Simulation summary

[DFT (PBEsol)] B20 cobalt monosilicide, neutral V(Si) defect, simulation box of 32 atoms: average nearest-neighbor outward relaxation at the defect site = -0.018 Å, max. displacement of host atoms = 0.083 Å
[DFT (PBEsol)] MoRu(110) surface (Pm-3m), 11.0 Å slab: WF = 4.87 eV
[DFT (PBE)] TiTaC2 (P4/mmm), (110) surface, 13.3 Å film: surface energy γ = 1.53 J/m2
[PET-OMat-S (machine-learned potential)] Co3Zn2 (P3m1): Hill-averaged shear modulus G_H = 59.94 GPa, Young's modulus E in the Hill approximation = 156.7 GPa, elastic constant C11 = 222.8 GPa, elastic constant C12 = 110.6 GPa, elastic constant C13 = 82.13 GPa, elastic constant C33 = 224.2 GPa
[DFT-LDA] GeSi2N4 (P21/m), (010) surface, 7.4 Å film (remark: doubtful: it includes the strain energy of another functional's geometry): surface energy γ = 2.82 J/m2
[WC] InAl4Sb5 (Cm), S(Sb) defect (site 5 of 5), site fraction 1/15 (remark: doubtful): net μ_spin per cell = 0.055 Bohr magnetons, maximum atom-resolved spin moment = 0.006 Bohr magnetons
[DFT (PBEsol)] cubic dititanium carbide(001) surface, 4.3 Å slab (remark: doubtful: it includes the strain energy of another functional's geometry): surface energy γ = 2.09 J/m2
[EAM (force field)] NiCu2Al3 (P-3m1): lowest ω_opt(Γ) (< 0 if imaginary) = 83.90 cm-1
[MACE-MPA-0 (machine-learned potential)] Tl3AsSe3 (R3m), (11-20) surface, 4.9 Å film: surface energy γ = 0.14 J/m2
[MACE-MPA-0 (machine-learned potential)] TiWCo4 (P-6m2): Hill-averaged shear modulus G_H = 73.81 GPa, Young's modulus E in the Hill approximation = 196.8 GPa, elastic constant C11 = 328.0 GPa, elastic constant C12 = 151.4 GPa, elastic constant C13 = 132.2 GPa, elastic constant C33 = 288.9 GPa
[DFT (PBE)] bcc gold: mean atomic volume = 18.0 Å³/atom [experiment: Au (Fm-3m): volume 16.96 Å³/atom (diffraction)]
[DFT-LDA] AuCuSn2(11-20) surface (P312), 3.7 Å slab: WF = 4.62 eV